{"compound": "Hf4C2SbTe", "space_group": "P-6m2", "method": "LDA", "calculated bandgap energy [eV]": 0.00}
{"compound": "YNi2Zn4", "space_group": "I4/mmm, no. 139", "method": "SevenNet-l3i5 (machine-learned potential)", "V/N [Å^3/atom]": 15.0}
{"compound": "1T-PdSe2", "method": "rVV10", "remark": "without LO-TO splitting", "highest Γ-point phonon frequency [cm⁻¹]": 210, "experiment": "PdSe2 (orthorhombic puckered pentagonal layered, Pbca): highest zone-centre phonon 271.5 cm⁻¹ (300 K, Raman)"}
{"compound": "Ba3CuN2O", "space_group": "P4/mmm", "method": "SevenNet-0 (machine-learned potential)", "C44 [GPa]": 14.74, "Poisson's ratio from the Hill-averaged bulk and shear moduli": 0.327, "polycrystalline longitudinal elastic wave velocity vl [km/s]": 3.901, "vt (polycrystal) [km/s]": 1.977, "elastic Debye temperature θD [K]": 234.4}
{"compound": "HfPtSi", "space_group": "Imm2, no. 44", "method": "MACE-MPA-0 (machine-learned potential)", "incompressibility [GPa]": 191}
{"compound": "CsNa2BiBr6", "space_group": "R3", "system": "+2.4% biaxial strain in the (0001) plane", "method": "PET-OMat-S (machine-learned potential)", "elastic strain energy [meV/atom]": 2.760, "mean in-plane stress (negative in compression) [GPa]": 0.476}
{"compound": "CsRbCaH4", "space_group": "I4mm, no. 107", "method": "PET-OMAD-S+D3(BJ) (machine-learned potential)", "incompressibility [GPa]": 20}
{"compound": "La2AsTe", "space_group": "P4/mmm", "method": "LDA", "V/N [Å^3/atom]": 29.9}
{"compound": "Cu2ZnSiSSe3", "space_group": "Cm, no. 8", "system": "biaxial ε∥ = +1.6%, (001) plane", "method": "PBEsol", "lowest q = 0 optical phonon frequency ν_opt (minus sign if imaginary) [cm⁻¹]": 63.77}
{"compound": "MgCdZn2S4", "space_group": "I-42m, no. 121", "system": "-0.75% [110] uniaxial strain", "method": "r2SCAN", "a [Å]": 5.529, "length of lattice vector c [Å]": 11.31, "ρ [g cm⁻³]": 3.800, "nearest-neighbor distance averaged over all atoms [Å]": 2.382, "shortest Zn nearest-neighbour distance [Å]": 2.349, "d_max from Zn to its first coordination shell [Å]": 2.353}
{"compound": "Sn3Ge3Se2Te4", "space_group": "Cm", "system": "at 4.5 GPa", "method": "LDA", "calculated minimum direct band gap [eV]": 0.209}
{"compound": "MoCo2", "space_group": "Immm, no. 71", "system": "biaxial ε∥ = +2%, (001) plane", "method": "BLYP", "density of states within about 0.2 eV of the Fermi energy [states/eV per atom]": 1.392, "⟨vF⟩ [10⁵ m/s]": 2.672, "degree of spin polarisation around EF [%]": -41.33, "largest single-site spin moment (m_max) [Bohr magnetons]": 0.697}
{"compound": "ZnZr3", "space_group": "Pmm2, no. 25", "method": "rev-vdW-DF2", "V/N [Å^3/atom]": 20.7}
{"compound": "KLiZrF6", "space_group": "P312, no. 149", "method": "HSE06", "formation energy from the elements [eV per atom]": -3.58}
{"compound": "Mn6N", "space_group": "P-31m, no. 162", "method": "SevenNet-l3i5 (machine-learned potential)", "V/N [Å^3/atom]": 10.5}
{"compound": "Y3Se2SF3", "space_group": "R32, no. 155", "method": "HSE06", "calculated bandgap energy [eV]": 2.47}
{"compound": "LaFe2Ge2", "space_group": "I4/mmm, no. 139", "system": "+1.6% [100] uniaxial strain", "method": "PBEsol", "density of states within about 0.2 eV of the Fermi energy [states/eV per atom]": 0.789, "elastic strain energy [meV/atom]": 1.814, "σ (uniaxial, tension positive) [GPa]": 2.401}
{"compound": "In2Ga2N3Sb", "space_group": "R3m, no. 160", "system": "at 4 GPa", "method": "HSE12", "density of states within about 0.2 eV of the Fermi energy [states/eV per atom]": 0.079}
{"compound": "V4MoAl", "space_group": "P4/mmm, no. 123", "method": "HSE06", "formation energy from the elements [eV per atom]": -0.17}
{"compound": "Ti4PtCu", "space_group": "P4/mmm, no. 123", "system": "same cell size and shape as Ti4PtAg", "method": "LDA", "density of states within about 0.2 eV of the Fermi energy [states/eV per atom]": 0.757}
{"compound": "Cs2ThAu2Se4", "space_group": "C2/m, no. 12", "method": "MGGAC", "remark": "doubtful", "hole effective mass mh* harmonically averaged over directions [m₀]": 0.687}
{"compound": "NbBiO5", "space_group": "P4/n", "method": "r²SCAN+rVV10", "hole effective mass mh* harmonically averaged over directions [m₀]": 2.768}
{"compound": "Be2CdZn2S5", "space_group": "R3m, no. 160", "method": "DD-r²SCANH", "calculated minimum direct band gap [eV]": 3.851}
{"compound": "Ti3In2Al", "space_group": "P4/mmm, no. 123", "method": "r2SCAN", "remark": "doubtful", "intraband plasma energy for polarisation parallel to the c axis [eV]": 2.167}
{"compound": "Au2PtZn4", "space_group": "R-3m", "method": "r2SCAN", "density of states within about 0.2 eV of the Fermi energy [states/eV per atom]": 0.212}
{"compound": "FeB-type HfSi", "space_group": "Pnma, no. 62", "system": "at 7.5 GPa", "method": "PET-OMAD-S (machine-learned potential)", "V/N [Å^3/atom]": 16.0, "experiment": "HfSi (Pnma) at ambient pressure: volume 16.97 Å³/atom (diffraction)"}
{"compound": "Hf2Ti3Ir", "space_group": "R-3m, no. 166", "method": "PBEsol", "density of states within about 0.4 eV of the Fermi energy [states/eV per atom]": 1.222, "maximum phonon frequency at Γ (simulation cell) [cm⁻¹]": 358.8}
{"compound": "Mg2Cd3S5", "space_group": "R3m", "system": "-0.75% biaxial strain in the (0001) plane", "method": "r2SCAN", "a [Å]": 4.066, "length of lattice vector c [Å]": 50.45, "ρ [g cm⁻³]": 3.767, "nearest-neighbor distance averaged over all atoms [Å]": 2.481, "shortest Cd nearest-neighbour distance [Å]": 2.525, "d_max from Cd to its first coordination shell [Å]": 2.542}
{"compound": "NbCo2Cu", "space_group": "Immm, no. 71", "method": "vdW-DF3-opt1", "density of states within about 0.4 eV of the Fermi energy [states/eV per atom]": 0.583}
{"compound": "MoPdGeSi", "space_group": "Pmn2_1, no. 31", "method": "r2SCAN", "density of states within about 0.2 eV of the Fermi energy [states/eV per atom]": 0.671}
{"compound": "VRu2Si", "space_group": "Fm-3m", "system": "at 5 GPa", "method": "PBEsol", "remark": "not the ground state; without LO-TO splitting", "highest Γ-point phonon frequency [cm⁻¹]": 314}
{"compound": "In2O3", "space_group": "C2/m", "method": "PBEsol", "lowest q = 0 optical phonon frequency ν_opt (minus sign if imaginary) [cm⁻¹]": 63.56}